crystal; symmetry; system; theory; remark; result; measured
CaCl2I2Rb2; I4/mmm, tetragonal; at 6 GPa; r2SCAN; -; "unit cell dimension a 5.063 Å; unit-cell parameter c 17.02 Å; crystal density 4.079 g cm⁻³; mean nearest-neighbour distance 2.893 Å; minimum first-shell coordination distance d_min of Ca 2.531 Å; maximum first-shell Ca–neighbour separation r_max 2.531 Å"; -
CoRuTa; P63/mmc, hexagonal; -3% uniaxial strain along [0001]; LDA; -; volume per atom 13.0 A^3/atom; -
InY2Zn6; P-3m1, trigonal; -; PET-MAD-S 1.6 (machine-learned potential); -; bulk modulus 71 GPa; -
Sr2MgSb2; Cmc21; -; LDA; doubtful: it includes the strain energy of another functional's geometry; heat of formation -0.96 eV atom⁻¹; -
BBaKO3; C2/m, monoclinic; -; SevenNet-0 (machine-learned potential); without LO-TO splitting; highest Γ-point phonon frequency 1186 cm^-1; -
Na2CdSiSe4; I-4; -; rev-vdW-DF2; -; average electron effective mass 0.21 m_e; -
Ti3W5; Pmm2, orthorhombic; -; r2SCAN+SOC; -; heat of formation 0.08 eV atom⁻¹; -
2H-WS2; P63/mmc; at 2 GPa; r2SCAN+rVV10; -; volume per atom 17.4 A^3/atom; WS2 (P63/mmc) at ambient pressure: volume = 17.68 Å³/atom (diffraction)
AlCo4In5Ni2; I4/mmm, tetragonal; -; LDA; -; volume per atom 13.7 A^3/atom; -
AlGaSSe; Pm, monoclinic; -; BLYP+D3(BJ); -; bulk modulus 40 GPa; -
CsMg2RbSb2; P4mm, tetragonal; -; PET-OMAD-S (machine-learned potential); -; volume per atom 34.2 A^3/atom; -
Al2CdI8Zn; P1, triclinic; -; HSE06+D3(BJ); doubtful; harmonic mean of the directional hole effective masses 1.342 m_e; -
Ti2Y; R-3m, rhombohedral; -; PBEsol+DMFT; -; "largest persistent d-electron local moment in the paramagnet 0.201 Bohr magnetons; largest unscreened (instantaneous) d-shell local moment 1.688 Bohr magnetons; quasiparticle mass enhancement 1.185"; -
S3Se5; P1, triclinic; at 6 GPa; r2SCAN+D3(BJ); without LO-TO splitting; highest Γ-point phonon frequency 422 cm^-1; -
Ge3La4Sn; Cm, monoclinic; -2% biaxial strain in the (010) plane; PET-OMat-S (machine-learned potential); -; volume per atom 27.9 A^3/atom; -
Pb4S2SeTe; P4mm, tetragonal; -; SCAN; -; volume per atom 29.7 A^3/atom; -
CSi; Cmmm, orthorhombic; -; rev-vdW-DF2; -; volume per atom 14.6 A^3/atom; CSi (R3m): volume = 10.36 Å³/atom (diffraction)
Ga3In2N4Sb; Cm, monoclinic; -; PBEsol; -; calculated band-gap energy 0.00 eV; -
As2BGa; P-4m2, tetragonal; at 3 GPa; PBEsol; -; volume per atom 17.3 A^3/atom; -
BaIr2Sb2; I4/mmm, tetragonal; -; TM; -; mean density of states in a window of roughly ±0.2 eV centred on E_F 0.540 states/eV per atom; -
AsBiHg; R3m, rhombohedral; -; PBEsol; -; elastic-constant Debye temperature T_D 122.5 K; -
BaSrW2O8; I-4m2; -; LDA+U; -; "shear modulus (VRH average) 18.33 GPa; E_VRH 50.60 GPa; elastic modulus C11 130.4 GPa; elastic modulus C12 29.28 GPa; elastic modulus C13 40.54 GPa; elastic modulus C33 158.0 GPa"; -
In2P2S2Se5Te; P1, triclinic; -; PET-OMAD-S+D3(BJ) (machine-learned potential); -; bulk modulus 28 GPa; -
SrSn2N2; R-3m; -; optB86b-vdW; -; harmonic mean of the directional hole effective masses 0.243 m_e; -
Ga4Mn; Im-3m, cubic; at 2 GPa; r2SCAN; -; "unit cell dimension a 5.532 Å; crystal density 6.551 g cm⁻³; mean nearest-neighbour distance 2.395 Å; minimum first-shell coordination distance d_min of Ga 2.395 Å; maximum first-shell Ga–neighbour separation r_max 2.395 Å; change in cell volume -2.156 %"; Ga4Mn (cubic PtHg4 type, Im-3m) at ambient pressure: a = 5.596 Å (300 K, powder X-ray diffraction)
AuCuV2; P4mm, tetragonal; -; HSE06; -; "mean density of states in a window of roughly ±0.2 eV centred on E_F 0.694 states/eV per atom; mean Fermi velocity ⟨v_F⟩ 3.589 10⁵ m/s"; -
Cs2La2SSe3; P3m1, trigonal; -; r2SCAN+D3(BJ); without LO-TO splitting; highest Γ-point phonon frequency 236 cm^-1; -
Hg3Te4Zn; R3m, rhombohedral; -; PBEsol; -; volume per atom 32.8 A^3/atom; -
AgAlCdTe3; Cm, monoclinic; -; r2SCAN; -; heat of formation -0.46 eV atom⁻¹; -
OTi2Zr; Cmmm, orthorhombic; -; r2SCAN; -; heat of formation -1.57 eV atom⁻¹; -
perovskite AlCTi3; -; -; r2SCAN; -; mean density of states in a window of roughly ±0.2 eV centred on E_F 0.573 states/eV per atom; -
AsBi4Ga4In; R3m, rhombohedral; -; r2SCAN; "doubtful; metallic, and in good metals electrons carry most of the heat; the lattice part leaves out scattering by electrons, so may be too high"; "lattice thermal conductivity at room temperature, averaged over x, y and z 3.186 W/(m·K); κ_L,c(300 K) 1.851 W/(m·K); Tr(κ_L)/3 at room temperature with zero isotopic mass variance 3.199 W/(m·K)"; -